First-principles data

monoclinic ordered BaAuAgSn0.5Ge1.5 in #5 by GGA-PBEsol -> mean distance from Ge to its 5 nearest neighbours 2.645 Å, mean distance from Sn to its 5 nearest neighbours 2.805 Å
rhombohedral rubidium scandium indium bromide (Rb2ScInBr6) in #148 by optPBE-vdW -> lowest optical phonon at the zone centre (negative if imaginary) 23.49 cm⁻¹
Zn6SeSTe4 in I222, -0.8% biaxial strain in the (010) plane by PET-OMat-S+D3(BJ) (machine-learned potential) -> energy relative to the unstrained cell 0.957 meV/atom, mean in-plane stress, positive in tension -0.874 GPa
MgZrIrAl in F-43m by GW (G₀W₀@HSE06) -> calculated band gap 1.6 eV
trigonal rubidium lutetium scandium sulfide (Rb2LuScS4) in #164 by PET-MAD-S 1.6 (machine-learned potential) -> elastic constant C44 25.98 GPa, Poisson's ratio (Hill average) 0.256, longitudinal speed of sound in a polycrystal 4.535 km/s, transverse speed of sound in a polycrystal 2.598 km/s, elastic Debye temperature 293.2 K
monoclinic ordered Ga0.4Al0.6As in #8, uniaxial ε_[100] = -2.4%, ε⊥ = 0 by HSE03 -> calculated band gap 1.7 eV
monoclinic Y6C3Se2S in #12, external pressure of 3 GPa by MACE-MPA-0 (machine-learned potential) -> lowest optical phonon at the zone centre (negative if imaginary) 116.5 cm⁻¹
Sc3Ni2Zn in P4/mmm, on the lattice of Sc3Pd2Zn by HISS -> density of states within about 0.2 eV of the Fermi level 0.432 states/eV per atom
La2TiTe in R-3m, on the lattice of La2IrTe by r²SCAN -> net magnetic moment 0.6 μB/atom
Cd2Zn3SeTe4 in R3m by GGA-PBEsol -> hole mass (harmonic mean over directions) 0.212 m_e, shear modulus (Hill average) 19.54 GPa, Young's modulus (Hill average) 51.64 GPa, elastic constant C11 78.20 GPa, elastic constant C12 34.13 GPa
trigonal scandium aluminum gallium nitride (ScAl3Ga2N6) in #156 by GGA-PBEsol -> volume 11 Å³/atom
monoclinic SrGe4O9 in #5 by HISS (remark: doubtful) -> hole mass (harmonic mean over directions) 1.634 m_e
tetragonal intermetallic SrHg3Ga in #107 by HSE -> volume 26 Å³/atom
rhombohedral KClF6 in #148 by r²SCAN -> mean electronic relative permittivity 2.475, long-wavelength refractive index (mean over directions) 1.573, birefringence (extraordinary less ordinary index) 0.034
tetragonal Al3P2As in #119, (110)-plane biaxial strain: -0.5% by PET-OMat-S (machine-learned potential) -> volume 22 Å³/atom
trigonal strontium magnesium arsenide (SrMg2As2) in #164, under uniaxial strain of +4.5% in the [0001] direction by B3LYP -> calculated smallest direct gap 2.608 eV
RbCd2BO3Br2 in R32 by GGA-PBEsol -> bulk modulus 24 GPa
tetragonal Li2InBS4 in #82 by rMGGAC -> mean electron effective mass 0.56 m_e
trigonal indium bismuth selenide (In2Bi2Se5) in #164, biaxially strained by -4.5% in the (0001) plane, cell otherwise fixed by HSE06+D3(BJ) -> energy relative to the unstrained cell 44.39 meV/atom, mean in-plane stress, positive in tension -6.479 GPa
BeZn2Te3 in P3m1, at 1.5 GPa by GGA-PBEsol -> volume 25 Å³/atom
tetragonal intermetallic TaAg2Cu3 in #99 by EAM (force field) (remark: doubtful: it relaxed to a cell whose proportions differ from the given one's by over 8%) -> volume 15 Å³/atom
HfGe2 in Cmcm, -1.5% biaxial strain in the (001) plane by HISS -> calculated band gap 0.0 eV; vs expt.: unstrained HfGe2 (Cmcm): band gap = 0 eV (a metal, no gap)
monoclinic silver selenogallate in #5 by HSE -> calculated band gap 0.9 eV; vs expt.: AgGaSe2 (I-42d): band gap = 1.83 eV
trigonal intermetallic Au5Cu in #164 by GGA-PBEsol -> resistivity times mean free path, ρλ (along c) 9.723 10⁻¹⁶ Ω m²
rhombohedral ordered YSe0.5S0.5 in #160 by LDA -> lowest optical phonon at the zone centre (negative if imaginary) 149.7 cm⁻¹
hexagonal rubidium scandium telluride (RbScTe2) in #194 by r²SCAN -> formation energy -1.5 eV/atom
orthorhombic Sc3As2S in #71, (100)-plane biaxial strain: -3% by LDA -> energy relative to the unstrained cell 23.78 meV/atom, mean in-plane stress, positive in tension -7.205 GPa
HfAlC2 in P4/mmm, -1.2% uniaxial strain along [001] by HISS -> calculated band gap 0.0 eV
monoclinic intermetallic NbV5 in #12 by optB88-vdW -> density of states within about 0.4 eV of the Fermi level 1.615 states/eV per atom
Mg2ScSn in P4/mmm by HSE (remark: doubtful: it includes the strain energy of another functional's geometry) -> formation energy -0.4 eV/atom
Mg2SnGeSe6 in R3 by LDA -> density of states within about 0.2 eV of the Fermi level 0.128 states/eV per atom
monoclinic Ag2HgCl2Br2 in #5 by LDA -> calculated band gap 1.1 eV